DFT results

Q: What does r2SCAN+D3(BJ) give for TaPtS<sub>4</sub> (space group P2/m, #10)?
A: The volume is 20 Å³/atom.

Task: estimate the PET-OMat-S (machine-learned potential) result for Al3Ga3N4As2 (space group P3m1) (+0.8% biaxial strain in the (0001) plane).
Answer: volume 15 Å³/atom

Task: estimate the GGA-PBEsol result for CdZnSn<sub>2</sub>O<sub>6</sub> (space group R3, #146) (remark: doubtful).
Answer: static dielectric constant 14

Task: estimate the rigid-ion Morse (force field) result for Ba<sub>2</sub>SnTiO<sub>6</sub> (space group Fm-3m, #225) (ε<sub>biax</sub> = -1% in the (001) plane).
Answer: volume 13 Å³/atom

Q: What does GGA-PBE give for an ultrathin sheet of SnSe<sub>2</sub> (in-plane uniaxial ε = +2.4%, ⊥ shortest lattice translation, other dimensions kept constant)?
A: The energy relative to the unstrained cell is 4.324 meV/atom and the uniaxial stress, positive in tension is 1.310 N/m.

Q: What does SevenNet-0 (machine-learned potential) give for AgZn<sub>2</sub>InS<sub>4</sub> (space group I-42m, #121)?
A: The elastic constant C44 is 27.87 GPa, the Poisson's ratio (Hill average) is 0.346, the longitudinal speed of sound in a polycrystal is 4.439 km/s, the transverse speed of sound in a polycrystal is 2.155 km/s and the elastic Debye temperature is 254.9 K.

Q: What does PET-OMat-S (machine-learned potential) give for Mg<sub>4</sub>S<sub>2</sub>SeTe (space group P3m1, #156)?
A: The formation energy is -1.2 eV/atom.

Q: What does GGA-PBEsol give for Pb<sub>2</sub>TiTaO<sub>6</sub> (space group P4/mmm, #123)?
A: The lattice constant a is 3.989 Å, the lattice constant c is 7.987 Å, the density is 9.659 g/cm³, the mean distance to the nearest neighbour is 2.135 Å, the shortest distance from Pb to its first shell of neighbours is 2.693 Å and the longest distance from Pb to its first shell of neighbours is 2.957 Å.

Task: estimate the LDA result for CeTi<sub>2</sub>Ga<sub>2</sub>Sb (space group P4mm, #99) (at 2 gigapascals).
Answer: magnetic moment 0.1 μB/atom

Task: estimate the HSE result for 1T-HfSe2 (space group P-3m1).
Answer: calculated smallest direct gap 2.155 eV
When it is measured, the smallest direct gap is 2.02 eV (1T, reflectivity).

Q: What does EAM (force field) give for face-centered cubic Al (at 4.5 gigapascals)?
A: The volume is 16 Å³/atom.
As measured, Al (Fm-3m) at ambient pressure has a volume of 16.60 Å³/atom (diffraction).

Task: estimate the GGA-PBEsol result for Mn<sub>5</sub>O<sub>8</sub> (space group C2/m, #12) (ε_[010] = -2.4%, uniaxial) (remark: doubtful: this method may have relaxed the cell to another structure than the given one).
Answer: volume 10 Å³/atom
Experimentally, unstrained Mn5O8 (C2/m) has a volume of 10.42 Å³/atom (diffraction).